Simulation summary

OFR2 predicts that monoclinic TaMo2Se6 [Cm] has a calculated band gap of 0.0 eV.

sX-LDA gives monoclinic BaSrO4 [C2/m] (at 12 GPa) a calculated band gap of 4.0 eV.

DD-RSH-CAM gives Si2H12B2N2 [P21/c] a calculated band gap of 6.9 eV.

LDA predicts that trigonal SbTeBr [P3m1] has a calculated band gap of 0.5 eV.

GGA-PBEsol gives palmierite-type Ba3Nb2O8 (at 4.5 GPa) a calculated band gap of 4.7 eV.

HSE12 gives α-nitrogen (N) (at 1 GPa) (remark: doubtful: the result may owe much to the strain of another method's geometry) a calculated band gap of 9.9 eV. In experiments on N2 (Pa-3), the optical gap is 8.5 eV (film, 6 K, VUV absorption).

HSE12s gives ε-InSe (ε = +3.6% along [11-20], all other strain components zero) a calculated band gap of 1.0 eV. In experiments on unstrained InSe (P-6m2), the band gap is 1.31 eV (4 K, near-band-edge photoluminescence peak).

evGW0@r2SCAN gives monoclinic Cu2MnSiS3Se [Cm] a calculated band gap of 2.2 eV.

HISS+SOC gives ZrIr2Co [P4/mmm] (-2.4% biaxial strain in the (100) plane) a calculated band gap of 0.0 eV.

HISS predicts that tetragonal Sr5Ag [P4/mmm] has a calculated band gap of 0.0 eV.

OFR2 predicts that CaMgNiGa2 [P4/mmm] (at 1.5 GPa) has a calculated band gap of 0.0 eV.

r²SCAN gives monoclinic C4H7I2NS2 [Cc] (uniaxial [010] strain of +1.6%) a calculated band gap of 2.5 eV.

GGA-PBEsol predicts that vacancy-ordered double perovskite Rb2SeBr6 [Fm-3m] (+2.4% uniaxial strain along [111]) has a calculated band gap of 1.6 eV.

HSE06 gives orthorhombic Pd3S [Cmcm] (-2% equibiaxial strain in (010)) a calculated band gap of 0.0 eV.

GGA-PBEsol gives monoclinic Cd2ZnWO6 [P2_1/c] (sheared by +4.5% between the [001] and [010] axes) a calculated band gap of 2.3 eV.

HISS gives tetragonal TiNb2WCo2 [I4mm] (+3% (001) biaxial strain, out-of-plane dimension fixed) a calculated band gap of 0.0 eV.

r²SCAN gives cubic KSrHfNbO6 [F-43m] a calculated band gap of 2.9 eV.

HSE06+D3 predicts that rhombohedral AlInS3 [R3m] (lattice parameters set to AlInSe3 values) (remark: doubtful: two programs disagree under rev-vdW-DF2) has a calculated band gap of 2.4 eV.

HSE06 predicts that Ag4InBi [F-43m] has a calculated band gap of 0.0 eV.

HSE06+D3 predicts that C12H12Te4 [C2/m] (at 4.5 GPa) has a calculated band gap of 0.7 eV.

HSE06 predicts that monoclinic MnAlB [C2/m] (+3.6% equibiaxial strain in (001)) has a calculated band gap of 0.7 eV.

r²SCAN gives tetragonal TmMn2Sn2 [I4/mmm] a calculated band gap of 0.0 eV.

LAK predicts that gamma-Si3N4 [Fd-3m] (+0.8% uniaxial strain along [110]) has a calculated band gap of 4.3 eV. Experimentally, unstrained Si3N4 (cubic spinel, Fd-3m) has a band gap of 4.8 eV (powder, soft X-ray absorption and emission spectroscopy).

GGA-PBEsol gives tetragonal CoPd4Ni2Fe [P4mm] a calculated band gap of 0.0 eV.